First-principles data

r2SCAN meta-GGA gives alpha-Ge3N4 an average volume per atom of 12 Å³ per atom. r2SCAN meta-GGA gives CdSn2MgS4 (#65) an average volume per atom of 22 Å³ per atom. PET-OMat-S (machine-learned potential) gives Fe2PtNi5 (Pmmm) (-3.6% biaxial strain in the (100) plane) an average volume per atom of 11 Å³ per atom. MACE-MPA-0 (machine-learned potential) gives hexagonal FeTe (P63/mmc) (-1% uniaxial strain along [0001]) an average volume per atom of 18 Å³ per atom. Measurements on unstrained FeTe (P63/mmc) find a volume of 17.67 Å³/atom (diffraction). DFT-LDA predicts that Pb2Sb2O5 (#164) has an average volume per atom of 16 Å³ per atom. r2SCAN meta-GGA gives AlLuSc2O6 (#187) (3 GPa) an average volume per atom of 12 Å³ per atom. GFN1-xTB (tight binding) gives Bi3Se4 (#166) (-0.8% uniaxial deformation along [1-100]) an average volume per atom of 26 Å³ per atom. Measurements on unstrained Bi3Se4 (R-3m) find a volume of 29.67 Å³/atom (diffraction). PET-OMat-S+D3(BJ) (machine-learned potential) gives rock salt ZnS (#225) an average volume per atom of 16 Å³ per atom. Measurements on ZnS (8-layer polytype, P63mc) find a volume of 19.71 Å³/atom (diffraction). PET-MAD-S 1.6 (machine-learned potential) gives PtIrSi2 (#11) (biaxial ε_∥ = +0.5%, (010) plane) an average volume per atom of 15 Å³ per atom. r2SCAN meta-GGA predicts that NiBe (#221) has an average volume per atom of 9 Å³ per atom. DFT-LDA gives Sn3Pb3S5Se (#8) (biaxial ε_∥ = -4.5%, (001) plane) an average volume per atom of 23 Å³ per atom. DFT (PBEsol) predicts that In2AlGaN3As (Cm) has an average volume per atom of 15 Å³ per atom. DFT-LDA predicts that CdPbSeTe (#160) has an average volume per atom of 27 Å³ per atom. DFT (PBE) predicts that BiKO2 (#194) has an average volume per atom of 22 Å³ per atom. Experimentally, BiKO2 (C2/c) has a volume of 18.92 Å³/atom (diffraction). SevenNet-l3i5 (machine-learned potential) predicts that SnGeSi2O8 (#44) has an average volume per atom of 10 Å³ per atom. DFT (PBEsol) predicts that chalcopyrite InAgSe2 (biaxial ε_∥ = -2%, (001) plane) has an average volume per atom of 27 Å³ per atom. In experiments on unstrained InAgSe2 (I-42d), the volume is 27.00 Å³/atom (diffraction). PBEsol+D3 predicts that InBiSe2Te (#160) has an average volume per atom of 27 Å³ per atom. r2SCAN meta-GGA predicts that Nb4LiNa3O12 (#5) (biaxial ε_∥ = +1.5%, (001) plane) has an average volume per atom of 14 Å³ per atom. DFT-LDA gives TiZrO4 (#4) (+1.5% uniaxial deformation along [010]) an average volume per atom of 10 Å³ per atom. r2SCAN meta-GGA predicts that Zn6PbS7 (#160) has an average volume per atom of 21 Å³ per atom. BLYP gives Ga2PSb (#156) (biaxial ε_∥ = -2%, (0001) plane) an average volume per atom of 26 Å³ per atom. SevenNet-0 (machine-learned potential) gives TiPbO2Se (#25) an average volume per atom of 18 Å³ per atom. PET-OMAD-S (machine-learned potential) gives Al2Y3InN6 (#156) an average volume per atom of 15 Å³ per atom. PET-OMat-S (machine-learned potential) predicts that ThPd4Al8 (I4/mmm) has an average volume per atom of 17 Å³ per atom.